DFT results

TaInSr₂O₆ [#87] was studied in HSE06, where its calculated lowest direct bandgap equals 5.92 eV and its calculated Eg (with SOC) equals 5.90 eV. In experiments on TaInSr2O6 (P21/c), the band gap is 3.84 eV (powder, diffuse reflectance). Within PBEsol, Nb2Te [P4/nmm] is found to have a logarithmically averaged phonon energy ħω_log including SOC of 14.9 meV, a clean-limit London penetration depth with spin-orbit coupling of 116 nm, a ξ_clean (incl. spin-orbit coupling) of 13 nm, a spread of SC gap Δ(k) over the FS (w/ SOC) of 34 % and a λ × mean-squared phonon energy with spin-orbit interaction of 315 meV².